Calculated properties

Task: estimate the DFT-PBEsol result for Ir5Pt [P4/mmm].
Answer: volume 14.2 Å³ per atom

Task: estimate the optPBE-vdW result for TaZnAl2 [I-4m2].
Answer: volume 16.0 Å³ per atom

Task: estimate the rVV10 result for 1T-Sc2CCl2.
Answer: volume 18.3 Å³ per atom

Q: What does DFT-r2SCAN give for Fe3PtNi2 [Cmmm]?
A: The volume is 12.1 Å³ per atom.

Task: estimate the DFT-PBEsol result for Ba2Bi2O2Se3 [C2/m].
Answer: volume 25.8 Å³ per atom
As measured, Ba2Bi2O2Se3 (P21/c) has a volume of 26.45 Å³/atom (295 K, diffraction).

Q: What does MACE-MPA-0+D3(BJ) (machine-learned potential) give for CdZn4S2Te3 [R3m] (+1.6% biaxial strain in the (10-10) plane)?
A: The volume is 26.3 Å³ per atom.

Q: What does PET-OMat-S (machine-learned potential) give for NbCuNi6 [Cmmm] (at 8 GPa)?
A: The volume is 11.3 Å³ per atom.

Q: What does PET-OMAD-S (machine-learned potential) give for Mg5S3SeTe [Imm2] (at 2 GPa)?
A: The volume is 24.2 Å³ per atom.

Q: What does PET-OMAD-S (machine-learned potential) give for BiCuSeO [P4/nmm] (-1.5% biaxial strain in the (001) plane)?
A: The volume is 16.7 Å³ per atom.

Task: estimate the SevenNet-l3i5 (machine-learned potential) result for LaAuO3 [R-3c].
Answer: volume 14.3 Å³ per atom
In experiments on LaAuO3 (Pbcm), the volume is 15.02 Å³/atom (diffraction).

Q: What does DFT-PBEsol give for ScPtGa [P63/mmc]?
A: The volume is 16.6 Å³ per atom.

Task: estimate the DFT-r2SCAN result for Mg2Ga [P4/nmm].
Answer: volume 20.6 Å³ per atom
Measurements on Mg2Ga (P-62c) find a volume of 20.15 Å³/atom (diffraction).